GFN1-xTB (tight binding) predicts that 4H-SiC (P63mc, #186) has a cell volume per atom of 11.3 Å^3/atom. In the lab, SiC (R3m) shows a volume of 10.36 Å³/atom (diffraction).
DFT-PBEsol predicts that ReRu (P3m1, #156) (biaxially strained by -3% in the (0001) plane) has a cell volume per atom of 13.4 Å^3/atom.
DFT-PBEsol gives CaTi2GeO6 (Fm-3m, #225) (at a pressure of 6 GPa) a cell volume per atom of 11.0 Å^3/atom.
PET-OMAD-S (machine-learned potential) gives Mn3Ir (P63/mmc, #194) (uniaxial [1-100] strain of -2.25%) a cell volume per atom of 11.1 Å^3/atom.
PBEsol+U predicts that ScZnGaO4 (R3m) has a cell volume per atom of 11.1 Å^3/atom.
PBE+D3(BJ) gives 2H-CuGaO2 a cell volume per atom of 11.2 Å^3/atom. When CuGaO2 (R-3m) is measured, the volume is 11.32 Å³/atom (diffraction).
rSCAN gives NaAgClBr (R3m, #160) a cell volume per atom of 23.4 Å^3/atom.
PET-OMAD-S (machine-learned potential) gives Sn (Pm-3m, #221) a cell volume per atom of 27.8 Å^3/atom. When Sn (I41/amd) is measured, the volume is 27.05 Å³/atom (diffraction).
SevenNet-0 (machine-learned potential) predicts that ordered Ta0.25Nb0.75O2 (P2/m, #10) has a cell volume per atom of 12.2 Å^3/atom.
DFT-PBEsol predicts that NiSi2 (I4/mmm, #139) has a cell volume per atom of 12.5 Å^3/atom. In experiments on NiSi2 (Fm-3m), the volume is 13.17 Å³/atom (diffraction).
rVV10 predicts that ordered W0.25Mo0.75Te2 (Pmm2, #25) (biaxially strained by -1% in the (010) plane) has a cell volume per atom of 26.2 Å^3/atom.
DFT (LDA) gives ZrTi2VSi4 (Pmmm, #47) (at a pressure of 12 GPa) a cell volume per atom of 13.3 Å^3/atom.
DFT-PBEsol predicts that SrZrO3 (Cmcm, #63) has a cell volume per atom of 13.7 Å^3/atom. Experiment gives SrZrO3 (Pnma) a volume of 13.79 Å³/atom (diffraction).
DFT-PBEsol gives ZrTi3Si4 (Pmmm) a cell volume per atom of 15.0 Å^3/atom.
PET-OMat-S (machine-learned potential) predicts that ordered Mo0.5W0.5O3 (P4/mmm, #123) has a cell volume per atom of 14.1 Å^3/atom.
rev-vdW-DF2 predicts that Ga3PAsSb (Imm2) has a cell volume per atom of 24.8 Å^3/atom.
DFT (LDA) gives Na3SbS4 (P-421c, #114) (at a pressure of 3 GPa) a cell volume per atom of 19.6 Å^3/atom.
rSCAN gives hexagonal LiI a cell volume per atom of 33.3 Å^3/atom. In the lab, LiI (Fm-3m) shows a volume of 27.00 Å³/atom (diffraction).
DFT-PBE predicts that GaInO3 (P63/mmc, #194) has a cell volume per atom of 12.0 Å^3/atom. Measurements on it find a volume of 11.42 Å³/atom (diffraction).
PET-OMat-S (machine-learned potential) predicts that AlB2-type YB2 (P6/mmm, #191) (biaxially strained by +2.4% in the (0001) plane) has a cell volume per atom of 12.5 Å^3/atom. Experiment gives unstrained YB2 (P6/mmm) a volume of 12.12 Å³/atom (diffraction).
DFT-PBEsol predicts that wurtzite ZnSe (P63mc, #186) has a cell volume per atom of 22.5 Å^3/atom. Experiment gives ZnSe (P63mc) a volume of 22.39 Å³/atom (diffraction).
DFT (LDA) predicts that CuAu-ordered InGaSb2 (P-4m2) (+1% biaxial strain in the (001) plane) has a cell volume per atom of 31.0 Å^3/atom.
DFT-PBEsol gives Sc2InGaO6 (R3) (-2.4% biaxial strain in the (0001) plane) a cell volume per atom of 11.1 Å^3/atom.
DFT-PBEsol gives Si2CGe (R3m, #160) a cell volume per atom of 14.7 Å^3/atom.
DFT-PBE gives LiNbO3-type LiTaO3 a cell volume per atom of 10.9 Å^3/atom. When LiTaO3 (R3c) is measured, the volume is 10.56 Å³/atom (diffraction).
DFT-PBEsol gives Sc2SbFeO6 (Cm, #8) a cell volume per atom of 16.0 Å^3/atom.
TPSS predicts that Al2AsSb (P4/mmm) (at 2 GPa) has a cell volume per atom of 20.6 Å^3/atom.
DFT-PBEsol gives GaAlO3 (R-3) (at 4.5 GPa) a cell volume per atom of 9.0 Å^3/atom.
DFT (LDA) predicts that PbGeCSi (P3m1) (at 1.5 GPa) has a cell volume per atom of 18.5 Å^3/atom.
MEAM (force field) predicts that CoCu2 (I4/mmm, #139) (biaxially strained by -1% in the (110) plane) has a cell volume per atom of 11.6 Å^3/atom.
DFT-r2SCAN predicts that Cu2PbGeS4 (I-4, #82) (biaxially strained by -1.2% in the (001) plane) has a cell volume per atom of 21.6 Å^3/atom.
rigid-ion Morse (force field) predicts that BaSrTi2O6 (Pm) (remark: doubtful) has a cell volume per atom of 12.4 Å^3/atom.